Calculated properties

formula, symmetry, system, functional, remark, result, experiment
TiSnSe4, -, "substitutional Sb impurity at the Sn site in a sheet, with 25% antimony", r²SCAN, -, mean density of states in a window of roughly ±0.4 eV centred on EF 0.202 states/eV per atom, -
InGa3AlP5, R3m, "(11-20) surface, 3.9 Å film", PET-OMAD-S (machine-learned potential), -, surface formation energy 0.70 J/m2, -
TlAlPAs, "P3m1, trigonal", "substitutional Sn impurity at the Tl site, 1 out of 9", PBE+D3(BJ), -, calculated largest gap near EF 0.201 eV; calculated energy gap between occupied and unoccupied states 0.000 eV, -
PbSi2C2Sn, "Cm, monoclinic", -, PET-OMAD-S (machine-learned potential), -, ΔEf 0.40 eV atom⁻¹, -
SnGe, Imm2, -, r²SCAN, -, calculated energy gap 0.00 eV, -
Ti4V4Mn4FeCo3, "I4mm, tetragonal", -, SevenNet-0 (machine-learned potential), -, Voigt–Reuss–Hill shear modulus 41.50 GPa; Hill-averaged Young's modulus 117.4 GPa; maximum zone-centre vibrational frequency of the computational cell 313.9 1/cm; enthalpy of mixing ΔH_mix from the P4mm end members TiVMnFe and TiVMnCo 8.919 meV atom⁻¹; νH 0.415; polycrystalline P-wave velocity 6.340 km/s, -
cubic RuTe2, -, "substitutional Bi impurity at the Te site, 1 out of 16", r²SCAN, -, "a 6.456 Å; ⟨dNN⟩ (dopant site, 4-fold coordination) 2.768 Å; relative change in volume per atom 0.742 %", -
alpha-quartz SiO2, P3221, "(0001) surface, 9.1 Å film", GGA-PBE, doubtful: it includes the strain energy of another functional's geometry, surface formation energy 2.23 J/m2, "SiO2 (quartz, P3121): mean surface energy 0.78 J/m² (powder)"
BC15, -, "sheet, pair in the close arrangement", HSE06+D3(BJ), -, ionization energy 6.38 eV, -
NiPtGeSi, Pmn21, -, MACE-MPA-0 (machine-learned potential), without LO-TO splitting, highest optical phonon frequency at Γ 403 1/cm, -
CsTlClI, "P4mm, tetragonal", "(110) facet, 7.0 Å slab", GGA-PBE, -, ionization energy 5.03 eV, -
ZrTiH4, C2/m, "Hf substituting for Zr, 1 in 4", MS2, -, mean density of states in a window of roughly ±0.4 eV centred on EF 0.299 states/eV per atom, -
hcp Cd, -, -, r²SCAN, -, mean density of states in a window of roughly ±0.4 eV centred on EF 0.214 states/eV per atom, -
ordered AlP0.8As0.2, "R3m, rhombohedral", "(11-20) facet, 3.9 Å slab", LDA, -, EA 4.12 eV, -
Al2Cu, "P-3m1, trigonal", "neutral missing Al atom, 27 atoms/cell", GGA-PBE, -, mean density of states in a window of roughly ±0.4 eV centred on EF 0.309 states/eV per atom, -
NbW2CN2, "P-6m2, hexagonal", "neutral missing W atom, 24 atoms/cell", GGA-PBEsol, doubtful, mean density of states in a window of roughly ±0.4 eV centred on EF 0.237 states/eV per atom, -
ordered BiSbS1.5Te1.5, -, "substitutional Pb impurity at the Sb site (site 1 of 2) in a sheet, 1 out of 4", PW91, doubtful, total magnetic moment per cell 0.330 μ_B; maximum atom-resolved spin moment 0.072 μ_B, -
ZnSiN2, "P3m1, trigonal", -, GGA-PBEsol, -, average volume per atom 10.5 A^3/atom, -
MgCu2O3, "Pmmn, orthorhombic", -, GGA-PBE, -, average volume per atom 10.5 A^3/atom, volume 9.94 Å³/atom (diffraction)
Si2CGe, "R3m, rhombohedral", "(11-20) facet, 10.0 Å slab", GGA-PBE, -, work function 4.45 eV, -
w-InN, -, "(10-10) facet, 15.3 Å slab", GGA-PBE, -, ionization energy 4.99 eV, -
ordered CdS0.8Se0.2, "R3m, rhombohedral", "(11-20) facet, 4.2 Å slab", HSE06@PBE, -, EA 3.69 eV, -
Ti2CO, "R-3m, rhombohedral", "(11-20) facet, 9.0 Å slab", PBE+U, -, calculated energy gap 0.00 eV, -
Si8GeCSn6, Cm, -, PET-MAD-S 1.6 (machine-learned potential), -, average volume per atom 23.8 A^3/atom, -